DFT results

Compound & Symmetry & System & Method & Remark & Result & experiment \\
\hline
tetragonal molybdenum dioxide & - & - & PBE & doubtful: it includes the strain energy of another functional's geometry & formation enthalpy -1.80 eV per atom & formation enthalpy = -130 kcal/mol (tetragonal, TiO2 type, 298 K) \\
B2 AuZn & Pm-3m & +2% biaxial strain in the (001) plane, other dimensions held & PBE & without LO-TO splitting & highest Γ-point phonon frequency 114 cm⁻¹ & - \\
AlBNP & P-6m2 & - & PBE+D3(BJ) & - & lowest zone-centre optic mode frequency (negative when imaginary) 52.38 cm⁻¹ & - \\
WTiO4 & Cmmm & +2.25% uniaxial strain along [001] & LDA & - & density of states at the Fermi energy 0.570 states/eV per atom; total energy per atom referenced to zero strain 4.843 meV/atom; uniaxial normal stress (compression negative) 6.558 GPa & - \\
Ga2TeSe & P-3m1 & uniaxial strain ε = -0.75% along [1-100] & MACE-MPA-0+D3(BJ) (machine-learned potential) & without LO-TO splitting & highest Γ-point phonon frequency 273 cm⁻¹ & - \\
CsAu3S2 & P-3m1 & - & r²SCAN & - & direction-averaged hole mass m_h (harmonic mean) 0.585 m_0 & - \\
orthorhombic BeSiN2 & Pna21 & - & PBEsol & - & mean atomic volume 8.3 Å^3/atom & volume = 8.36 Å³/atom (diffraction) \\
GeBi2S2Te2 & Cm & - & WC & - & computed E_g (direct) 0.309 eV & - \\
Ge2V2Te5 & P-3m1 & - & rSCAN & - & density of states within about 0.2 eV of the Fermi energy 0.650 states/eV per atom; spin polarization around the Fermi energy 90.88 %; maximum spin magnetic moment on a single atom 2.286 μB & - \\
AuAg3 & Cmmm & uniaxial strain ε = -1.5% along [001] & LDA & - & density of states within about 0.2 eV of the Fermi energy 0.263 states/eV per atom & - \\
Nb2CN & P3m1 & - & r²SCAN & - & density of states within about 0.4 eV of the Fermi energy 0.378 states/eV per atom & - \\
Sc3B2N5 & C2/m & - & LDA & doubtful: it includes the strain energy of another functional's geometry & formation enthalpy -1.28 eV per atom & - \\
rock salt zirconium mononitride & Fm-3m & +2% uniaxial deformation along [110], cell otherwise fixed & PBEsol & - & mean nearest-neighbour distance 2.272 Å; shortest N–neighbor distance in the first coordination shell 2.272 Å; maximum first-shell N–neighbour separation r_max 2.295 Å & - \\
Cu2STe & Cm & - & MACE-MPA-0 (machine-learned potential) & doubtful & formation enthalpy -0.13 eV per atom & - \\
zirconium diselenide & P63/mmc & - & rVV10 & - & mean atomic volume 26.2 Å^3/atom & - \\
cubic strontium fluoride & Fm-3m & - & GW (G₀W₀@PBE) & - & computed E_g (direct) 10.37 eV & - \\
AuAlTe2 & P3m1 & - & BLYP & - & density of states within about 0.2 eV of the Fermi energy 0.213 states/eV per atom; Fermi velocity averaged over the Fermi surface 2.872 10⁵ m/s & - \\
Ga6P5As & P3m1 & - & PBEsol & - & mean atomic volume 20.5 Å^3/atom & - \\
In2GaAs3 & Cm & atomic ordering with Cm symmetry & PBE & - & relative energy vs. Imm2 ordering 5.959 meV/atom & - \\
zinc-blende ZnS & F-43m & +0.5% biaxial strain in the (111) plane & PBEsol & - & mean atomic volume 19.4 Å^3/atom & unstrained ZnS (F-43m): volume = 20.51 Å³/atom (diffraction) \\
WHfCN & P4/mmm & - & SevenNet-l3i5 (machine-learned potential) & - & elastic stiffness constant C44 48.45 GPa; ν (Hill average) 0.353; polycrystalline longitudinal sound velocity 5.263 km/s; shear sound speed (polycrystalline) 2.506 km/s; elastic Debye temperature θ_D 372.7 K & - \\
HfNiGeSi & Pm & -1.2% isotropic strain within the (001) plane & PBE & - & density of states within about 0.2 eV of the Fermi energy 0.525 states/eV per atom; mean in-plane stress (negative in compression) -2.021 GPa & - \\
rock salt titanium mononitride & Fm-3m & - & WC & - & density of states within about 0.2 eV of the Fermi energy 0.408 states/eV per atom; Fermi velocity averaged over the Fermi surface 7.253 10⁵ m/s; G_Hill 199.2 GPa; E_Hill 489.6 GPa; elastic stiffness constant C11 635.5 GPa; elastic stiffness constant C12 133.6 GPa & shear modulus = 173 GPa (Brillouin scattering), Young's modulus = 440 GPa, C11 = 625 GPa (cubic), C12 = 165 GPa (cubic) \\
minrecordite (CaZnC2O6) & - & - & LDA & - & direction-averaged hole mass m_h (harmonic mean) 2.177 m_0 & - \\